Simulation summary

Crystal  Symmetry  System  lab value  Method  Remark  Result
corundum-type Ti2O3  R-3c  -  a = 5.149, c = 13.642 Å (corundum, 298 K), density 4.6 g/cm³ (hexagonal, theoretical density)  PBEsol  -  unit-cell parameter a 5.044 Å; c 13.89 Å; ρ_calc 4.679 g/cm3; average nearest-neighbor distance 2.000 Å
BaHf2O6Sr  P4/mmm  -  -  PBE  -  unit-cell parameter a 4.170 Å; c 8.339 Å; ρ_calc 7.764 g/cm3; average nearest-neighbor distance 2.248 Å; minimum distance from Hf to its nearest neighbors 2.055 Å; longest Hf–neighbour distance in the first coordination sphere 2.114 Å
NiPdPt2  Pmmm  -2.4% [010] uniaxial strain  -  PBE  -  unit-cell parameter a 2.765 Å; unit-cell edge length b 3.716 Å; c 5.611 Å; ρ_calc 15.99 g/cm3; average nearest-neighbor distance 2.686 Å; minimum distance from Pd to its nearest neighbors 2.745 Å
scandium(III) telluride  C2/c  +2% equibiaxial strain in (001)  -  PBEsol  doubtful  unit-cell parameter a 9.927 Å
Hf2O9SnSr3  P-3m1  +0.8% equibiaxial strain in (0001)  -  PBEsol  -  unit-cell parameter a 5.821 Å; c 7.028 Å; ρ_calc 7.105 g/cm3; average nearest-neighbor distance 2.214 Å; minimum distance from Hf to its nearest neighbors 2.047 Å; longest Hf–neighbour distance in the first coordination sphere 2.052 Å
CaGd2OS3  Pnma  -  -  PBE+U  -  unit-cell parameter a 12.87 Å; unit-cell edge length b 3.860 Å; c 12.09 Å
ZrTiGeSi3  C2  -  -  LDA  -  unit-cell parameter a 4.940 Å; unit-cell edge length b 8.439 Å; c 5.009 Å; ρ_calc 5.407 g/cm3; average nearest-neighbor distance 2.590 Å; conventional-cell β 119.5 deg
kesterite-type CZGSe  -  -  a = 5.603, c = 11.045 Å (kesterite); Cu2ZnGeSe4 (stannite, I-42m): density 5.48 g/cm³ (pycnometry)  PBEsol  -  unit-cell parameter a 5.572 Å; c 11.08 Å; ρ_calc 5.611 g/cm3; average nearest-neighbor distance 2.392 Å; minimum distance from Zn to its nearest neighbors 2.438 Å; longest Zn–neighbour distance in the first coordination sphere 2.438 Å
Ga2SeTe  P-3m1  +2% equibiaxial strain in (0001)  -  PBE+D3(BJ)  -  unit-cell parameter a 4.012 Å; c 16.07 Å; ρ_calc 5.130 g/cm3; average nearest-neighbor distance 2.530 Å; minimum distance from Se to its nearest neighbors 2.551 Å; longest Se–neighbour distance in the first coordination sphere 2.551 Å
NbWS2Te2  P3m1  -3% uniaxial strain along [11-20]  -  PBE+D3(BJ)  -  unit-cell parameter a 3.378 Å; c 12.95 Å; ρ_calc 7.888 g/cm3; average nearest-neighbor distance 2.530 Å; minimum distance from Te to its nearest neighbors 2.711 Å; longest Te–neighbour distance in the first coordination sphere 2.791 Å
GaAl3P3As  Cm  +2% biaxial strain in the (001) plane  -  PBEsol  -  unit-cell parameter a 13.19 Å; unit-cell edge length b 3.978 Å; c 6.668 Å; ρ_calc 3.080 g/cm3; average nearest-neighbor distance 2.390 Å; minimum distance from Al to its nearest neighbors 2.367 Å
NaLaCrO4  P4/nmm  -  -  PBE+U  -  unit-cell parameter a 3.797 Å; c 12.71 Å